Formula & Space group & System & Theory & Remark & Result & measured \\
\hline
GeO & R$\bar{3}$m, No. 166 & using the NiO cell parameters & DFT (r2SCAN) & - & computed band-gap energy 0.00 eV & - \\
AlBa$_{2}$O$_{6}$Ta & P4/mmm, No. 123 & pressurized to 12 GPa & PET-OMat-S (machine-learned potential) & - & mean atomic volume 12.4 Å^3/atom & - \\
InLaRh & P$\bar{6}$2m, No. 189 & - & DFT (PBEsol) & - & computed band-gap energy 0.00 eV & - \\
GeSi & I$\bar{4}$m2, No. 119 & - & DFT (PBE) & - & mean atomic volume 17.3 Å^3/atom & - \\
half-Heusler CdCuSb & - & using the MgCuSb cell parameters & DFT (PBE) & - & D(E) averaged from about 0.2 eV below to about 0.2 eV above E$_{F}$ 0.305 states/eV per atom; mean Fermi velocity ⟨v$_{F}$⟩ 8.662 10⁵ m/s & - \\
galena (PbS) & - & - & DFT (PBEsol) & - & Hill shear modulus 33.20 GPa; E$_{VRH}$ 84.16 GPa; C$_{11}$ 149.8 GPa; C$_{12}$ 15.62 GPa; C$_{44}$ 19.86 GPa; VRH Poisson's ratio 0.268 & shear modulus 34.3 GPa (isotropic-solid value), Young's modulus 68.95 GPa (polycrystal, PECS sintered, resonant ultrasound spectroscopy), C11 127 GPa (galena, single crystal, 298 K), C12 29.8 GPa (300 K), C44 23 GPa (300 K), Poisson's ratio 0.27 (cubic, polycrystal, 293 K) \\
S$_{2}$Se$_{2}$SnTi & P3m1, No. 156 & under biaxial strain of +1% in the (0001) plane & r²SCAN+rVV10 & without LO-TO splitting & highest Γ-point phonon frequency 340 cm⁻¹ & - \\
SnGeSi2O8 & P321 & P321 order with 100% unlike pairs & DFT (PBEsol) & - & calculated density 2.852 g/cm3; mean NN distance 1.682 angstrom; a 5.236 angstrom; c lattice constant 18.42 angstrom & - \\
GaLuO$_{3}$ & I4/mcm, No. 140 & - & DFT (PBE) & doubtful & harmonic average of the effective mass of holes over crystal directions 2.005 m0 & - \\
InBi & P4/nmm & - & DFT (PBEsol) & - & D(E) averaged from about 0.4 eV below to about 0.4 eV above E$_{F}$ 0.327 states/eV per atom; orientationally averaged unscreened plasma frequency 4.041 eV; in-plane Drude plasma frequency 4.370 eV; intraband plasma frequency ω$_{p}$ (E ∥ c) 3.283 eV; orientationally averaged ρλ figure of merit 28.04 10⁻¹⁶ Ω m²; basal-plane ρλ 25.32 10⁻¹⁶ Ω m² & - \\
rock-salt BaO & Fm$\bar{3}$m, No. 225 & - & DFT (PBE) & without LO-TO splitting & highest Γ-point phonon frequency 87 cm⁻¹ & highest zone-centre phonon 146 cm⁻¹ (infrared TO mode) \\
γ-Ge$_{3}$N$_{4}$ & - & - & DFT (PBE) & - & ΔE$_{f}$ 0.10 eV/atom & Ge3N4 (phase not stated): formation enthalpy -63 kJ/mol, or -0.0933 eV/atom \\